Computed values

formula & space group & case & method & cell volume per atom [Å3/atom] & measured \\
\hline
Nb5V5Cr2 & Pmmm & 1 + 1 superlattice & DFT (PBEsol) & 14.6 & - \\
MnCuNaTeSe & P3m1 & 3 + 3 superlattice & SevenNet-0 (machine-learned potential) & 23.7 & - \\
Ir3Nb & Pm-3m & - & DFT (r2SCAN) & 14.9 & volume = 14.72 Å³/atom (diffraction) \\
Cu2AlGaO4 & P-3m1 & 1 + 1 superlattice & DFT (PBEsol) & 10.4 & - \\
KBrF & I4/mmm & - & DFT (PBEsol) & 23.4 & - \\
AuZnNi8Sc2 & P-4m2 & 2 + 2 superlattice & SevenNet-0 (machine-learned potential) & 13.1 & - \\
BiRh2SbS2 & P21 & 4 + 4 superlattice & DFT (PBEsol) & 18.7 & - \\
TaMoRu2Si2 & Pmm2 & 1 + 1 superlattice & DFT (PBEsol) & 14.1 & - \\
In3AuPd & P2/m & 1 + 1 superlattice & DFT (r2SCAN) & 21.2 & - \\
Cd4SeTe3 & P3m1 & - & DFT (r2SCAN) & 33.6 & - \\
GaZnLiRh & Pm & 1 + 1 superlattice & PET-OMAD-S (machine-learned potential) & 13.5 & - \\
ZnAg2GeTe4 & I-4 & - & optPBE-vdW & 31.9 & - \\
InRu2Ta & Fm-3m & - & DFT (r2SCAN) & 15.8 & - \\
Ti2TaWMo2Co2 & Pmm2 & 2 + 2 superlattice & EAM (force field) & 15.5 & - \\
Ni2AuCuCo & P4mm & 1 + 1 superlattice & EAM (force field) & 12.5 & - \\
Ag2Y2SiGe & P-6m2 & 1 + 1 superlattice & DFT (r2SCAN) & 21.0 & - \\